Compound, Symmetry, Case, Method, Remark, Result, observed
α-Ti, P63/mmc, -, PET-OMAD-S (machine-learned potential), -, isotropic shear modulus μ (Hill approximation) 47.73 GPa; VRH-averaged elastic modulus E 124.9 GPa; elastic stiffness coefficient c11 174.6 GPa; elastic stiffness coefficient c12 79.08 GPa; elastic stiffness coefficient c13 68.97 GPa; elastic stiffness coefficient c33 195.8 GPa, "shear modulus 43.8 GPa (293 K, isotropic aggregate), Young's modulus 107 GPa (>99% pure), C11 162.4 GPa (single crystal), C12 92 GPa (α, hexagonal close-packed, single crystal, 298 K, adiabatic), C13 69 GPa (α, hexagonal close-packed, single crystal, 298 K, adiabatic), C33 180.7 GPa (α, hexagonal close-packed, single crystal, 298 K, adiabatic)"
zinc-blende BP, -, under uniaxial strain of +2.4% in the [111] direction, DFT (PBEsol), -, isotropic shear modulus μ (Hill approximation) 158.7 GPa; VRH-averaged elastic modulus E 355.9 GPa; strain energy Es 8.164 meV per atom; uniaxial tensile stress (negative in compression) 9.348 GPa; Hill-averaged Poisson ratio 0.122, "unstrained BP (F-43m): shear modulus 136 GPa, Young's modulus 324 GPa, Poisson's ratio 0.19"
2H delafossite CuYO2, -, -, DFT (PBEsol), -, isotropic shear modulus μ (Hill approximation) 34.96 GPa; VRH-averaged elastic modulus E 96.10 GPa; elastic stiffness coefficient c11 188.9 GPa; elastic stiffness coefficient c12 68.43 GPa; elastic stiffness coefficient c13 94.78 GPa, -
hexagonal diamond Si, P63/mmc, "biaxial ε∥ = +2%, (0001) plane", DFT (PBEsol), -, isotropic shear modulus μ (Hill approximation) 59.40 GPa; VRH-averaged elastic modulus E 143.2 GPa; elastic stiffness coefficient c11 168.0 GPa; elastic stiffness coefficient c12 40.94 GPa; elastic stiffness coefficient c13 28.47 GPa, "unstrained Si (Fd-3m): shear modulus 66.2 GPa, Young's modulus 170 GPa (single crystal, bulk value)"
Mg1 O2 Zn1, P-6m2, under uniaxial strain of -2% in the [1-100] direction, DFT (PBEsol), -, isotropic shear modulus μ (Hill approximation) 51.11 GPa; VRH-averaged elastic modulus E 137.3 GPa; strain energy Es 1.406 meV per atom; uniaxial tensile stress (negative in compression) -1.768 GPa; Hill-averaged Poisson ratio 0.343, -
HgZn2SSe2, I-4m2, -, PET-OMat-S (machine-learned potential), -, isotropic shear modulus μ (Hill approximation) 23.82 GPa; VRH-averaged elastic modulus E 62.30 GPa; elastic stiffness coefficient c11 89.21 GPa; elastic stiffness coefficient c12 26.27 GPa; elastic stiffness coefficient c13 45.04 GPa; elastic stiffness coefficient c33 74.99 GPa, -
rock-salt ScS, Fm-3m, -, MACE-MPA-0 (machine-learned potential), -, isotropic shear modulus μ (Hill approximation) 62.18 GPa; VRH-averaged elastic modulus E 155.8 GPa; elastic stiffness coefficient c11 262.7 GPa; elastic stiffness coefficient c12 26.53 GPa; elastic stiffness coefficient c44 39.27 GPa; Hill-averaged Poisson ratio 0.253, -
Ba1 Ca2 Sb2, P-3m1, -, PET-MAD-S 1.6 (machine-learned potential), -, isotropic shear modulus μ (Hill approximation) 19.07 GPa; VRH-averaged elastic modulus E 47.39 GPa; elastic stiffness coefficient c11 55.98 GPa; elastic stiffness coefficient c12 22.36 GPa; elastic stiffness coefficient c13 19.58 GPa; elastic stiffness coefficient c33 43.69 GPa, -
C1 Hf1 Ti1, R3m, -, PET-OMat-S (machine-learned potential), -, isotropic shear modulus μ (Hill approximation) 63.58 GPa; VRH-averaged elastic modulus E 164.8 GPa; elastic stiffness coefficient c11 297.9 GPa; elastic stiffness coefficient c12 88.95 GPa; elastic stiffness coefficient c13 60.60 GPa; elastic stiffness coefficient c33 216.3 GPa, -
rock-salt RbCl, Fm-3m, under an applied pressure of 0.5 GPa, PET-OMAD-S (machine-learned potential), -, isotropic shear modulus μ (Hill approximation) 8.68 GPa; VRH-averaged elastic modulus E 22.49 GPa; elastic stiffness coefficient c11 43.79 GPa; elastic stiffness coefficient c12 5.74 GPa; elastic stiffness coefficient c44 4.81 GPa; Hill-averaged Poisson ratio 0.296, "RbCl (Fm-3m) at ambient pressure: C44 4.68 GPa; RbCl (NaCl structure, Fm-3m) at ambient pressure: Young's modulus 19.73 GPa (polycrystal, 298 K, Voigt-Reuss-Hill average of single-crystal constants, from single-crystal elastic constants), C12 6.49 GPa (single crystal, 4.2 K, adiabatic); RbCl (cubic, Fm-3m) at ambient pressure: Poisson's ratio 0.29 (293 K, polycrystalline average calculated from single-crystal elastic data); RbCl (rock salt, Fm-3m) at ambient pressure: shear modulus 7.69 GPa (300 K, Hill average of single-crystal elastic constants, resonance), C11 36.3 GPa (single crystal)"
C1 Cd1 Se3, R-3c, -, SevenNet-l3i5 (machine-learned potential), doubtful: it relaxed to a cell whose proportions differ from the given one's by over 8%, isotropic shear modulus μ (Hill approximation) 4.87 GPa; VRH-averaged elastic modulus E 13.91 GPa; elastic stiffness coefficient c11 49.35 GPa; elastic stiffness coefficient c12 36.65 GPa; elastic stiffness coefficient c13 27.27 GPa; elastic stiffness coefficient c33 32.08 GPa, -
Be1 H2, P3121, -, PET-OMAD-S (machine-learned potential), -, isotropic shear modulus μ (Hill approximation) 24.21 GPa; VRH-averaged elastic modulus E 56.80 GPa; elastic stiffness coefficient c11 48.39 GPa; elastic stiffness coefficient c12 18.52 GPa; elastic stiffness coefficient c13 11.78 GPa; elastic stiffness coefficient c33 84.32 GPa, -
Al4 As3 P1, P-43m, -, PET-OMat-S (machine-learned potential), -, isotropic shear modulus μ (Hill approximation) 41.16 GPa; VRH-averaged elastic modulus E 103.4 GPa; highest zone-center phonon frequency of the computed cell 385.6 cm^-1; enthalpy of mixing ΔH_mix from the F-43m end members AlP and AlAs 4.990 meV per atom; Hill-averaged Poisson ratio 0.256; empirically predicted hardness HV 6.215 GPa, -
Be1 Cd3 Te4, P-43m, -, DFT (PBEsol), -, "isotropic shear modulus μ (Hill approximation) 17.79 GPa; VRH-averaged elastic modulus E 47.22 GPa; highest zone-center phonon frequency of the computed cell 406.4 cm^-1; enthalpy of mixing ΔH_mix from the F-43m end members CdTe and BeTe 28.76 meV per atom; Hill-averaged Poisson ratio 0.327; speed of sound (longitudinal, polycrystalline) 3.460 km s⁻¹", -
InAl2N3, P3m1, -1.5% biaxial strain in the (0001) plane, DFT (PBEsol), -, isotropic shear modulus μ (Hill approximation) 85.34 GPa; VRH-averaged elastic modulus E 222.6 GPa; elastic stiffness coefficient c11 329.8 GPa; elastic stiffness coefficient c12 125.7 GPa; elastic stiffness coefficient c13 97.27 GPa, -
Be1 Te1, F-43m, -, DFT (PBEsol), -, isotropic shear modulus μ (Hill approximation) 41.33 GPa; VRH-averaged elastic modulus E 101.2 GPa; elastic stiffness coefficient c11 101.6 GPa; elastic stiffness coefficient c12 40.85 GPa; elastic stiffness coefficient c44 50.80 GPa, "Be1 Te1 (F-43m): C11 89 GPa (film, Raman frequencies of folded acoustic phonons)"
orthorhombic BaCl2, Pnma, -, DFT (PBEsol), -, "isotropic shear modulus μ (Hill approximation) 12.43 GPa; VRH-averaged elastic modulus E 33.16 GPa; Hill-averaged Poisson ratio 0.334; speed of sound (longitudinal, polycrystalline) 3.508 km s⁻¹; isotropic aggregate VS 1.751 km s⁻¹", -
L12 ScPt3, Pm-3m, -, PET-OMAD-S (machine-learned potential), -, isotropic shear modulus μ (Hill approximation) 95.74 GPa; VRH-averaged elastic modulus E 247.9 GPa; elastic stiffness coefficient c11 294.7 GPa; elastic stiffness coefficient c12 154.1 GPa; elastic stiffness coefficient c44 117.7 GPa; Hill-averaged Poisson ratio 0.294, -
rock-salt LiF, -, under an applied pressure of 10 GPa, DFT (PBEsol), -, isotropic shear modulus μ (Hill approximation) 73.82 GPa; VRH-averaged elastic modulus E 182.4 GPa; elastic stiffness coefficient c11 218.5 GPa; elastic stiffness coefficient c12 62.83 GPa; elastic stiffness coefficient c44 71.25 GPa, "LiF (Fm-3m) at ambient pressure: Young's modulus 113 GPa (polycrystal, 298 K); LiF (NaCl type, Fm-3m) at ambient pressure: C12 47.67 GPa (single crystal, 298 K), C44 63.64 GPa (single crystal, 298 K, adiabatic); LiF (cubic, Fm-3m) at ambient pressure: shear modulus 48 GPa (293 K, polycrystal average from single-crystal data), C11 111 GPa (single crystal, 298 K)"
Cl1 N1 Sr2, R-3m, -, PET-OMAD-S (machine-learned potential), -, isotropic shear modulus μ (Hill approximation) 30.72 GPa; VRH-averaged elastic modulus E 76.70 GPa; elastic stiffness coefficient c11 97.65 GPa; elastic stiffness coefficient c12 27.29 GPa; elastic stiffness coefficient c13 30.03 GPa; elastic stiffness coefficient c33 87.66 GPa, -
K1 S2 Y1, R-3m, -, PET-OMAD-S (machine-learned potential), -, isotropic shear modulus μ (Hill approximation) 28.94 GPa; VRH-averaged elastic modulus E 71.26 GPa; elastic stiffness coefficient c11 92.31 GPa; elastic stiffness coefficient c12 22.79 GPa; elastic stiffness coefficient c13 24.09 GPa; elastic stiffness coefficient c33 72.67 GPa, -
C1 N1 Na1 O1, R3m, "biaxial ε∥ = +1.2%, (0001) plane", DFT (PBEsol), -, isotropic shear modulus μ (Hill approximation) 5.88 GPa; VRH-averaged elastic modulus E 16.34 GPa; elastic stiffness coefficient c11 32.69 GPa; elastic stiffness coefficient c12 11.57 GPa; elastic stiffness coefficient c13 18.67 GPa, -
Hg4 S3 Te1, P-43m, -, DFT-LDA, -, "isotropic shear modulus μ (Hill approximation) 14.07 GPa; VRH-averaged elastic modulus E 39.14 GPa; highest zone-center phonon frequency of the computed cell 259.8 cm^-1; enthalpy of mixing ΔH_mix from the F-43m end members HgTe and HgS 23.85 meV per atom; Hill-averaged Poisson ratio 0.391; speed of sound (longitudinal, polycrystalline) 3.146 km s⁻¹", -
Ge1 Si4 Sn1, I-4m2, -, PET-OMAD-S (machine-learned potential), -, isotropic shear modulus μ (Hill approximation) 37.25 GPa; VRH-averaged elastic modulus E 95.64 GPa; elastic stiffness coefficient c11 131.5 GPa; elastic stiffness coefficient c12 35.20 GPa; elastic stiffness coefficient c13 55.20 GPa; elastic stiffness coefficient c33 108.8 GPa, -